{"formula": "Li2Ta2Se3S", "sg": "P3m1", "case": "Cl_Se defect (site 3 of 3), substituted fraction x = 1/12", "xc": "DFT-HSE06", "substitution energy [eV]": 1.76}
{"formula": "praseodymium oxytelluride(1 0 1) slab", "sg": "I4/mmm", "case": "3.8 Å thick film", "xc": "PBEsol+SOC", "DOS near E_F (about ±0.2 eV) [states/eV per atom]": 2.561, "largest local magnetic moment (spin contribution) [μB]": 1.863, "magnitude of the largest atomic orbital magnetic moment [μB]": 1.490}
{"formula": "Y6ZnSe5", "sg": "C2/m", "xc": "DFT (LDA)", "remark": "doubtful: it includes the strain energy of another functional's geometry", "E_f [eV per atom]": -1.67}
{"formula": "Sc2PdAg", "sg": "Fm-3m", "xc": "DFT-HSE06", "calculated band gap E_g [eV]": 0.00}
{"formula": "Pt2Ni5(0 0 1) slab", "sg": "C2/m", "case": "17.0 Å thick film", "xc": "DFT-PBEsol", "surface energy per unit area [J/m²]": 2.63}
{"formula": "In4Ga4As5Sb3", "sg": "Amm2", "case": "Ge_Sb defect (site 2 of 2), substituted fraction x = 1/6", "xc": "DFT-HSE06", "substitution energy [eV]": 0.88}
{"formula": "Pt4Pd3Sb", "sg": "I4/mmm", "case": "(100) surface, 4.0 Å film", "xc": "DFT-HSE06", "remark": "doubtful: it includes the strain energy of another functional's geometry", "surface energy per unit area [J/m²]": 1.58}
{"formula": "Ca5Ir3O12", "sg": "P-62m", "case": "P_O defect (5-fold site), substituted fraction x = 1/24", "xc": "DFT-PBEsol", "substitution energy [eV]": 5.81}
{"formula": "La3Cu8Zn", "sg": "P3m1", "case": "neutral La vacancy (next to 12 Cu and 4 La), 36-atom cell", "xc": "DFT-PBEsol", "DOS near E_F (about ±0.4 eV) [states/eV per atom]": 0.558}
{"formula": "Rb2CdSbH", "sg": "P2_1/m", "xc": "PET-OMat-S (machine-learned potential)", "E_f [eV per atom]": -0.31}
{"formula": "Ru2IrCo4(11-20) slab", "sg": "R3m", "case": "6.5 Å thick film", "xc": "vdW-DF-C09", "calculated band gap E_g [eV]": 0.00}
{"formula": "GeSi9C2", "sg": "Pmm2", "case": "Pb substituting for Si (site 2 of 9), 1 in 36", "xc": "MACE-MPA-0 (machine-learned potential)", "remark": "doubtful: it relaxed to a cell whose proportions differ from the given one's by over 8%", "substitution energy [eV]": 1.63}
{"formula": "germanium(II) sulfide", "sg": "Cmcm", "xc": "rVV10", "average volume per atom [Å³/atom]": 24.8, "expt.": "GeS (Pnma): volume 20.54 Å³/atom (diffraction)"}
{"formula": "Mg4Ag5Sn(1 1 0) slab", "sg": "P4/mmm", "case": "4.8 Å thick film", "xc": "DFT-r2SCAN", "mean NN distance [Å]": 2.793, "slab thickness between the outermost nuclei [Å]": 3.097, "min. internuclear distance [Å]": 2.754}
{"formula": "Mg5Pd(1 0 1) slab", "sg": "P4/mmm", "case": "12.4 Å thick film", "xc": "r2SCAN+SOC", "work function [eV]": 3.59}
{"formula": "CsRbCa2Bi2", "sg": "P4mm", "case": "neutral v_Ca defect, 24-atom supercell", "xc": "DFT-PBEsol", "remark": "doubtful: the moment doesn't fit the electron count, so bands are partly filled on this k-mesh", "total spin moment per cell [μB]": 1.508, "largest local magnetic moment (spin contribution) [μB]": 0.194}